DFT results

Cd2TeSe (space group P-4m2) | r²SCAN+rVV10 | E_form: -0.61 eV/atom
BaAs2O6 (space group P-31m, trigonal) | r2SCAN meta-GGA | E_form: -1.91 eV/atom
Ba4Zr3S10 (space group P21/c) | r²SCAN+rVV10 | E_form: -2.20 eV/atom
hexagonal La(OH)3 (space group P6_3/m, hexagonal) | r2SCAN meta-GGA | E_form: -2.09 eV/atom; vs expt.: formation enthalpy = -1415.5 kJ/mol
delta-NiIn (space group Pm-3m, cubic) | r2SCAN meta-GGA | E_form: -0.11 eV/atom; vs expt.: NiIn (P6/mmm): formation enthalpy = -47.3 kJ/mol (at 298 K)
Sr3Ir (space group Pnma) | r2SCAN meta-GGA | E_form: -0.17 eV/atom
RbMgSbO4·6H2O (space group Pmn21) | r²SCAN+rVV10 | E_form: -1.35 eV/atom
AgMg2AlS4 (space group I-42m) | HSE06 hybrid DFT | E_form: -1.25 eV/atom
Ta3N5 (space group Cmcm) | r2SCAN meta-GGA | E_form: -1.27 eV/atom; vs expt.: formation enthalpy = -1.101 eV/atom (powder, high-temperature oxide melt drop solution calorimetry)
V4AlSn (space group P3m1, trigonal) | r2SCAN meta-GGA | E_form: -0.14 eV/atom
La4Pb2O (space group I4/mmm) | r2SCAN meta-GGA | E_form: -1.42 eV/atom
Ga7Te10 (space group R32, rhombohedral) | r²SCAN+rVV10 | E_form: -0.39 eV/atom; vs expt.: formation enthalpy = -958 kJ/mol (relying on a tabulated enthalpy of Ga₂Te₃, at 298 K, by the electromotive force method)
ScNiRhSi3 (space group I4/mmm, tetragonal) | r2SCAN meta-GGA | E_form: -0.79 eV/atom
KAu3Cd4 (space group P4/mmm) | r2SCAN meta-GGA | E_form: -0.24 eV/atom
ZnGaPS (space group R3m, rhombohedral) | r²SCAN+rVV10 | E_form: -0.72 eV/atom
SrCdGa (space group C2/m, monoclinic) | r2SCAN meta-GGA | E_form: -0.47 eV/atom
EuIr2Si2 (space group I4/mmm) | r2SCAN meta-GGA | E_form: -1.05 eV/atom
PbTi2O6 (space group C2/m, monoclinic) | HSE06 hybrid DFT | E_form: -2.36 eV/atom
Ca3Al2O6 (space group P1, triclinic) | r2SCAN meta-GGA | E_form: -3.18 eV/atom; vs expt.: Ca3Al2O6 (Pa-3): formation enthalpy = -3561 kJ/mol (298 K)
TiV3 (space group Cmmm, orthorhombic) | GGA-PBEsol | E_form: 0.06 eV/atom
AgPS (space group Pnma) | r2SCAN meta-GGA | E_form: -0.16 eV/atom
Ho2Pt (space group Pnma, orthorhombic) | r2SCAN meta-GGA | E_form: -1.07 eV/atom
Al2SiSe (space group I-42d, tetragonal) | r2SCAN meta-GGA | E_form: -0.37 eV/atom
Ba5Mg4Zn4 (space group I4/m, tetragonal) | r2SCAN meta-GGA | E_form: -0.13 eV/atom